Computed values

r²SCAN+D3(BJ)-ATM gives rhombohedral sodium bismuth hafnium oxide (NaBiHf2O6) in R3, No. 146 (remark: doubtful: it includes the strain energy of another functional's geometry) a ΔHf of -2.90 eV atom⁻¹.
r²SCAN+D3(BJ) predicts that monoclinic SbAsTeSe2 in Cm, No. 8 has a unit-cell edge length a of 14.19 Å, a lattice constant b of 3.978 Å, a lattice parameter c of 9.957 Å, a crystallographic density Dx of 5.744 g/cm³, a mean NN distance of 2.622 Å and a conventional unit-cell parameter β of 97.13 °.
HSE12s+SOC gives hexagonal lutetium copper germanide (LuCuGe) in P6_3/mmc, No. 194 a density of states within about 0.2 eV of the Fermi energy of 0.170 states/eV per atom.
HSE gives ZrW2N3 in Cm a calculated band gap of 0.00 eV.
GGA-PBEsol predicts that rhombohedral Al4GaN2As3 in R3m, No. 160 has a density of states within about 0.2 eV of the Fermi energy of 0.073 states/eV per atom.
PET-MAD-S 1.6+D3(BJ) (machine-learned potential) predicts that BaCdH2O2At2 in Cm has a G_Hill of 6.98 GPa, an aggregate Young's modulus Y (VRH) of 18.73 GPa, a Poisson's ratio (Voigt–Reuss–Hill average) of 0.342, a longitudinal sound velocity vl (polycrystalline) of 2.225 km s⁻¹, a transverse sound velocity vt of the polycrystalline aggregate of 1.089 km s⁻¹ and an elastic-constant Debye temperature TD of 124.8 K.
r²SCAN gives orthorhombic intermetallic ScCdSn in Cmcm, No. 63 a calculated band gap of 0.00 eV.
PET-OMat-S (machine-learned potential) gives tetragonal rhodium nickel phosphide (RhNiP) in P4/nmm, No. 129 a ΔHf of -0.66 eV atom⁻¹.
SevenNet-l3i5+D3(BJ) (machine-learned potential) predicts that rhombohedral Sr2LiO6I in R-3, No. 148 has an average volume per atom of 12.5 A^3/atom.
TM predicts that rhombohedral barium vanadium oxide (Ba3V2O8) in R-3m, No. 166 has an average volume per atom of 15.7 A^3/atom. Measurements on Ba3V2O8 (R-3m) find a volume of 15.79 Å³/atom (diffraction).
r²SCAN gives tetragonal intermetallic CuPt in P4/mmm, No. 123 a softest optical mode frequency at q = 0 (negative if unstable) of 164.4 1/cm.
WC gives cubic intermetallic Ca2CuGa in Fm-3m, No. 225 (remark: without LO-TO splitting) a highest phonon wavenumber at q = 0 (without LO–TO splitting) of 210 1/cm.
r²SCAN predicts that orthorhombic zinc mercury tin sulfide (Zn2HgSnS4) in Pmm2, No. 25 has an average volume per atom of 19.4 A^3/atom.
r²SCAN predicts that HgZn3S4 in P3m1 has a calculated lowest direct band-gap energy E_dir of 1.289 eV.
r²SCAN predicts that monoclinic PbHgCu2SSe3 in Cm, No. 8 has a ΔHf of -0.28 eV atom⁻¹.
PET-OMat-S (machine-learned potential) predicts that rhombohedral intermetallic Ir4Ni in R-3m, No. 166 (-3% biaxial strain in (0001), no Poisson relaxation) (remark: without LO-TO splitting) has a highest phonon wavenumber at q = 0 (without LO–TO splitting) of 279 1/cm.
MN15-L predicts that orthorhombic intermetallic MoAl2 in Cmmm, No. 65 has a density of states within about 0.2 eV of the Fermi energy of 0.658 states/eV per atom.
PET-OMAD-S (machine-learned potential) gives tetragonal silver oxide (AgO) in P4_2/mmc, No. 131 a single-crystal elastic constant C11 of 131.7 GPa, a single-crystal elastic constant C12 of 81.53 GPa, a single-crystal elastic constant C13 of 120.5 GPa, a single-crystal elastic constant C33 of 221.3 GPa and a single-crystal elastic constant C44 of 1.33 GPa.
HSE03 gives orthorhombic scandium cobalt iridium boride (ScCoIr2B2) in Cccm, No. 66 ((010)-plane biaxial strain: -1%) a calculated band gap of 0.00 eV.
PET-OMat-S (machine-learned potential) gives orthorhombic In5PAs2Sb2 in Imm2, No. 44 a softest optical mode frequency at q = 0 (negative if unstable) of 38.89 1/cm.
MACE-MPA-0 (machine-learned potential) gives Nb2WTiSi4 in Pmm2 (remark: doubtful: it relaxed to a cell whose proportions differ from the given one's by over 8%) a G_Hill of 50.80 GPa, an aggregate Young's modulus Y (VRH) of 135.1 GPa, a Poisson's ratio (Voigt–Reuss–Hill average) of 0.330, a longitudinal sound velocity vl (polycrystalline) of 5.299 km s⁻¹, a transverse sound velocity vt of the polycrystalline aggregate of 2.671 km s⁻¹ and an elastic-constant Debye temperature TD of 358.0 K.
GGA-PBEsol gives monoclinic ZrRb2F4Cl2 in C2/m, No. 12 a CBM effective mass of 4.70 m_0.
MACE-MPA-0 (machine-learned potential) predicts that orthorhombic intermetallic RhPtAl2 in Cmmm, No. 65 has an average volume per atom of 14.1 A^3/atom.
WC gives tetragonal Rh2LaB2N in I4/mmm, No. 139 a density of states within about 0.2 eV of the Fermi energy of 0.174 states/eV per atom.
rMS-RPBEl predicts that rhombohedral ordered Si0.5Ge0.125Sn0.375 in R3, No. 146 has a ΔHf of 0.32 eV atom⁻¹.
r²SCAN predicts that hexagonal ScYCTe in P6_3mc, No. 186 (in the YScCSe lattice) has a density of states within about 0.2 eV of the Fermi energy of 0.130 states/eV per atom.
TPSS predicts that rhombohedral ordered Cd0.6Hg0.4Se in R3m, No. 160 (remark: doubtful: it includes the strain energy of another functional's geometry) has a ΔHf of -0.43 eV atom⁻¹.
MACE-MPA-0+D3(BJ) (machine-learned potential) gives trigonal silver indium scandium oxide (Ag2InScO4) in P-3m1, No. 164 a G_Hill of 30.21 GPa, an aggregate Young's modulus Y (VRH) of 83.24 GPa, a single-crystal elastic constant C11 of 169.9 GPa, a single-crystal elastic constant C12 of 62.60 GPa, a single-crystal elastic constant C13 of 71.81 GPa and a single-crystal elastic constant C33 of 305.8 GPa.
GGA-PBEsol gives cubic ScBa2AsO6 in Fm-3m, No. 225 a bulk modulus B0 of 160 GPa.
SevenNet-l3i5 (machine-learned potential) gives Cd4Co in I4/m a single-crystal elastic constant C11 of 51.73 GPa, a single-crystal elastic constant C12 of 47.82 GPa, a single-crystal elastic constant C13 of 50.87 GPa, a single-crystal elastic constant C33 of 75.42 GPa and a single-crystal elastic constant C44 of 20.57 GPa.
PET-OMAD-S (machine-learned potential) gives trigonal cesium zinc indium bromide (CsZnInBr6) in P312, No. 149 a ΔHf of -1.18 eV atom⁻¹.
r²SCAN+SOC gives trigonal lanthanum zinc germanide (LaZn2Ge2) in P-3m1, No. 164 an average volume per atom of 21.9 A^3/atom.